Calculated properties

HSE06 run on ordered Mg0.25Zn0.75O in #160 finished: calculated bandgap = 2.79 eV [measured: Mg0.25Zn0.75O (alloy, wurtzite, P63mc): band gap = 3.8 eV (film, 300 K, optical absorption)]
r2SCAN run on Ga23Sn2As23 in Pmm2 finished: bulk modulus B_0 = 69 GPa
r2SCAN run on Cd3In3As2PSe3 in #8 finished: E_f = -0.56 eV atom⁻¹
r2SCAN run on Mn2Ir3Ge2 in I4/mmm finished: maximum local moment m_max = 3.63 μ_B, magnetic polarization J = 0.00 T, Fermi-level spin polarization magnitude = 0.00 %, FM stabilisation energy against the most favourable competing order = -107 meV per magnetic atom
r2SCAN run on (10-10)-oriented ordered Ta0.5Nb0.5N surface in #186 finished: surface energy γ = 2.59 J m⁻²
r2SCAN run on Fe2AlB2 MAB phase finished: maximum local moment m_max = 1.56 μ_B, magnetic polarization J = 0.77 T, Fermi-level spin polarization magnitude = 77 %, FM stabilisation energy against the most favourable competing order = 15 meV per magnetic atom [measured: ordered moment = 1.3 μB (for Fe, at 8 K, by neutron diffraction, on a powder), saturation moment per atom = 0.5 μB (orthorhombic AlFe2B2 type, powder, SQUID magnetometry)]
r2SCAN+U run on Al3UMo4O20 in P1 finished: crystallographic density D_x = 4.07 g/cc, ΔE vs. competing phases = 109 meV per atom
r2SCAN run on Ba3SiO5 in #140 finished: magnetization M = 0.00 μ_B/atom
r2SCAN run on Ba7CuIr8F48 in #1 (remark: the magnetic order is undecided) finished: maximum local moment m_max = 0.64 μ_B, magnetic polarization J = 0.11 T, FM stabilisation energy against the most favourable competing order = 0.0 meV per magnetic atom
r2SCAN, against HSE06's band edges run on CuAlGeSiP4 in #82, interstitial hydrogen (H_i) finished: position of the defect's donor level below E_CBM = 0.46 eV, acceptor charge transition level referenced to the VBM = 1.03 eV, ionisation energy of the defect's deepest level with respect to the closer band edge = 0.46 eV, H⁺ interstitial formation energy at the valence band edge = 0.92 eV
the study of a defect (r2SCAN+rVV10, against HSE06's band edges) run on Bi2O3 in #227, fluorine substituting for oxygen (F_O) finished: defect formation energy at mid-gap under the most favorable growth conditions = -0.25 eV
r2SCAN run on Ca5Ga6O14 in #36 finished: crystallographic density D_x = 4.13 g/cc, ΔE vs. competing phases = 2 meV per atom, cohesive energy (E_coh) = 5.28 eV atom⁻¹
r2SCAN run on YCo3B2 in #191, spin polarization neglected finished: V/N = 10.7 A^3/atom [measured: YCo3B2 (P6/mmm): volume = 11.01 Å³/atom (diffraction)]
r2SCAN run on Cu3Au-type HfIr3 finished: calculated bandgap = 0.00 eV
HSE06 run on BiSb7Te12 in C2/m finished: calculated bandgap = 0.48 eV
r2SCAN run on SnNb2O6 in C2/c finished: ion-clamped dielectric constant (r²SCAN) = 6.22